Computed values

At the optB88-vdW level, a neutral vacant sulfur site (site 2 of 8) in Mo₂WTaS₈ (P3m1, No. 156) (36-atom simulation cell) shows a density of states within about 0.4 eV of the Fermi level of 0.164 states/eV per atom.

As measured, RuSi (P213) has a band gap of 0.26 eV (electrical transport). At the PBE0 level, FeSi-type RuSi (remark: doubtful: the step to a band edge, which was taken from another method's bands, may not hold here) shows a calculated band gap of 1.33 eV.

When bulk AlSb (zincblende, F-43m) is measured, the smallest direct gap is 2.3 eV (0 K, at zone centre). According to r2SCAN, zinc-blende AlSb(110) (d_slab = 8.7 Å) has a calculated smallest direct gap of 1.579 eV.

According to optB88-vdW, a neutral vacant selenium site (site 3 of 4) in Mo₂WNbSe₈ (P6̄m2, No. 187) (36-atom simulation cell) has a density of states within about 0.4 eV of the Fermi level of 0.297 states/eV per atom.

According to PBEsol, O substituting for N (site 3 of 6) in GaAlN2 (P3m1) (1 in 24) has a lattice constant a of 3.155 Å, a lattice constant c of 15.33 Å, a mean distance from the doped site to its 4 nearest neighbours of 1.969 Å and a change in volume per atom of 0.822 %.

At the PBE level, NbSiC₂(112̄0) (P3m1, No. 156) (d_slab = 8.0 Å) shows a mean distance to the nearest neighbour of 1.924 Å, a distance between the film's outermost nuclei of 6.809 Å and a shortest distance between two atoms of 1.779 Å.

At the LDA level, a neutral vacant tin site in a sheet of PtSnSe₄ (-2% in-plane biaxial strain, 36-atom supercell, referenced to the pure elements) (remark: doubtful: it includes the strain energy of another functional's geometry) shows a defect formation energy of 4.35 eV.

According to PBE0@PBE, a 2D slab of CdTeMoO₆ (P4̄2₁m, No. 113) (1-layer) has an electron affinity of 4.00 eV.

According to PBEsol, Pb₂K₃CsO₆ (Pm, No. 6) has a mean distance from Cs to its 5 nearest neighbours of 3.142 Å and a mean distance from K to its 5 nearest neighbours of 2.791 Å.

When GaTlTe2 (I4/mcm) is measured, the volume is 30.48 Å³/atom (diffraction). At the MACE-MPA-0 (machine-learned potential) level, GaTlTe₂ (I4/mcm, No. 140) shows a volume of 32.6 Å³ per atom.

According to PBEsol, TaAgS₃ (Cmcm, No. 63) has a density of states within about 0.4 eV of the Fermi level of 0.073 states/eV per atom.

According to PBE, the (110) surface of NaAlAsI (Fmmm) (14.7 Å film) has a mean distance to the nearest neighbour of 2.687 Å, a distance between the film's outermost nuclei of 13.91 Å and a shortest distance between two atoms of 2.358 Å.

In experiments on bulk ZrO2 (P21/c), the band gap is 5.5 eV. According to HSE06@PBE, the (100) surface of ZrO2 (Pca21) (5.3 Å film) has a calculated band gap of 5.65 eV.

Experiment gives In5P3As2 (alloy, F-43m) a band gap of 0.93 eV (film, 4 K, photoluminescence). At the PBEsol+D3(BJ) level, the (11-20) surface of In5P3As2 (R3m) (8.6 Å film) shows a calculated smallest direct gap of 1.139 eV.

At the PBEsol level, Pb₂SnHfBa₄O₁₂ (I4/mmm, No. 139) shows an energy of formation of -2.33 eV per atom.

At the PBE+D4 level, a (112̄0) surface slab of In₂PSb (~9 Å thick ({110} of the parent cubic lattice)) shows an ionization potential of 4.85 eV.

Measurements on bulk AlN (2H, P63mc) find a band gap of 6.2 eV (300 K). At the PBEsol level, the (10-10) surface of wurtzite AlN (P63mc) (8.1 Å film) shows a calculated band gap of 2.58 eV.

According to PBE, a neutral hydrogen interstitial defect in Al₂GaInO₆ (Cm, No. 8) (30-atom simulation cell) has a largest shift of a host atom of 0.193 Å.

According to PBE, L10 HgPd(110) (d_slab = 12.7 Å) has a density of states within about 0.2 eV of the Fermi level of 0.278 states/eV per atom.

According to PBEsol, Ta₃Zr₂(0001) (R3̄m, No. 166) (d_slab = 9.8 Å) has a work function of 3.13 eV.

According to PET-OMAD-S (machine-learned potential), B₂NP(112̄0) (R3m, No. 160) (d_slab = 7.3 Å) has a surface energy of 0.81 J/m².

According to HSEsol, TiZrHf₂Pb₂Ba₂O₁₂ (Fmmm, No. 69) has a calculated band gap of 4.04 eV.

When bulk MgCl2 (R-3m) is measured, the band gap is 9.2 eV. According to PBE0@PBE, a 2D slab of beta-MgCl₂ (2L) has a calculated band gap of 8.04 eV.

At the PBE+D3(BJ) level, SnGeS₂Se₂ (Pm, No. 6) shows a lattice constant a of 5.857 Å, a lattice constant b of 3.630 Å, a lattice constant c of 6.301 Å, a density of 5.124 g/cm³, a mean distance to the nearest neighbour of 2.526 Å and a β of the conventional cell of 90.09 °.